Simulation summary

Calculations on BaCo2Ge2 in I4/mmm with BLYP yield a density of states within about 0.2 eV of the Fermi energy of 0.516 states/eV per atom.
With PET-OMAD-S (machine-learned potential), we obtain for ordered GaSe0.5S1.5 in P1 an ω_max(Γ) of the simulation cell of 378.9 cm-1 and an energy relative to the composition-weighted average of GaSe2 and GaS2 in their P1 forms of -18.72 meV/atom.
With optB86b-vdW, we obtain for InGaAsSb in P21/m (on the lattice of InGaPSb) a density of states within about 0.2 eV of the Fermi energy of 0.382 states/eV per atom.
With SCAN+rVV10, we obtain for Ti2SnS5Se in P3m1 a mean atomic volume of 21 Å3/atom.
With PBEsol, we obtain for D019 Fe3Sn in P63/mmc (-0.5% uniaxial strain along [1-100]) a density of states within about 0.2 eV of the Fermi energy of 0.639 states/eV per atom, a degree of spin polarisation around EF of -9.24 %, a maximum site-projected spin moment of 2.241 μB, a strain-induced change in total energy of 0.134 meV/atom and a tension-positive uniaxial stress of -0.775 GPa. In the lab, unstrained Fe3Sn (P63/mmc) shows an ordered moment of 2.2 μB (for Fe, saturation magnetisation).
Calculations on ordered Zr0.5Ti0.5Br4 in P2 with r²SCAN+D3(BJ)-ATM yield a formation energy from the elements of -1.7 eV per atom.
Calculations on MgSc2Se4 spinel with r²SCAN0 yield a calculated min. direct gap of 3.029 eV. Experiment gives it an optical gap of 2.3 eV (a weak edge, below a stronger one near 2.8 eV, at 295 K, from a Tauc plot of absorption, on a powder).
Calculations on BaSrLa4Ca2O10 in I422 with PBEsol yield a formation energy from the elements of -3.0 eV per atom.
With LDA, we obtain for FeGeO3 in Pmma (lattice parameters set to CuGeO3 values) a density of states within about 0.2 eV of the Fermi energy of 0.854 states/eV per atom, a degree of spin polarisation around EF of -84.35 % and a maximum site-projected spin moment of 3.502 μB.
With PET-OMat-S (machine-learned potential), we obtain for Mg2Cd2HgTe5 in R3m ((0001) in-plane biaxial strain of -3.6%, no out-of-plane cell relaxation) a minimum optical phonon frequency ω_min at the Γ point (imaginary modes negative) of 14.56 cm-1.
With optB88-vdW, we obtain for ZrTeSe4 in C2/m a calculated bandgap energy of 0.5 eV.
With LDA, we obtain for HfMnAuRh in F-43m (lattice parameters set to HfMnRuRh values) a calculated bandgap energy of 0.0 eV.
With MS-PBEl, we obtain for NaTaOCl4 in C2 an electron effective mass m* of 1.34 m₀.
With HSE06, we obtain for MgGaAl in I4mm a formation energy from the elements of 0.0 eV per atom.
With PBEsol, we obtain for 27R-SiC ([0001] axis strained uniaxially by +2%) (remark: without LO-TO splitting) a highest Γ-point phonon frequency of 909 cm-1. When unstrained SiC (3-layer polytype, F-43m) is measured, the highest zone-centre phonon is 795 cm⁻¹ (Raman).
With PBEsol, we obtain for Zr3Zn in I4/mmm a phonon contribution to the basal-plane electrical resistivity at room temperature of 36.80 micro-ohm cm, a phonon-limited electrical resistivity ρc at room temperature of 44.22 micro-ohm cm, an electron-phonon coupling constant λ of 0.330 and a mean free path of electrons at room temperature of 5.432 nm.
Calculations on AuSn2 in Fm-3m with LDA yield a density of states within about 0.2 eV of the Fermi energy of 0.531 states/eV per atom.
Calculations on BaB2SiSe6 in P1 with PET-MAD-S 1.6 (machine-learned potential) yield a formation energy from the elements of -0.8 eV per atom.
Calculations on Cu3InGa2Te6 in Cm with HSE06 yield a formation energy from the elements of -0.4 eV per atom.
With LAK, we obtain for Mg2CaBN3 in P63/mmc ((0001) biaxial strain, ε = -0.5%) a mean atomic volume of 14 Å3/atom.
Calculations on Ag8Ga in I4/mmm with PBEsol yield a formation energy from the elements of 0.0 eV per atom.
Calculations on LiTeF6 in Fm-3m with SevenNet-0 (machine-learned potential) yield a bulk modulus K of 34 GPa.
Calculations on Ca6ZrSe8 in Fm-3m (pressurized to 1 GPa) with r2SCAN yield a calculated min. direct gap of 2.000 eV.
With r2SCAN, we obtain for CuHg2GaSe4 in I-4 a unit-cell parameter a of 5.928 Å, a c lattice constant of 11.55 Å, a density of 6.956 g/cm³ and a mean nearest-neighbor separation of 2.478 Å.
Calculations on Li3H2F in P-3m1 with r²SCAN+D3(BJ)+SOC yield a hole effective mass mh* harmonically averaged over directions of 1.119 m₀.
With r2SCAN, we obtain for Al2RuCu in Fm-3m a ρ(300 K) of 10 micro-ohm cm.
With TASK, we obtain for Mg2AlIn3O8 in R-3m a calculated bandgap energy of 4.1 eV.
With PBEsol, we obtain for Hf2N2S in Immm a total-energy difference E − E_P63/mmc of 71.64 meV/atom.
With rVV10, we obtain for Re2SSeTe2 in R3m a net magnetization of 0.2 Bohr magnetons per atom.
With PBEsol, we obtain for Th4N4ClF3 in Cm a ⟨ε∞⟩ of 4.923 and an orientationally averaged refractive index in the long-wavelength limit of 2.219.
With PBEsol, we obtain for Sr6Te5Se in C2/m a vt (polycrystal) of 2.154 km s⁻¹ and a Debye temperature ΘD from the average sound velocity of 217.5 K.
Calculations on Mg2Hf2Zr in I4/mmm with r2SCAN yield a unit-cell parameter a of 3.166 Å, a c lattice constant of 22.27 Å, a density of 7.391 g/cm³ and a mean nearest-neighbor separation of 3.137 Å.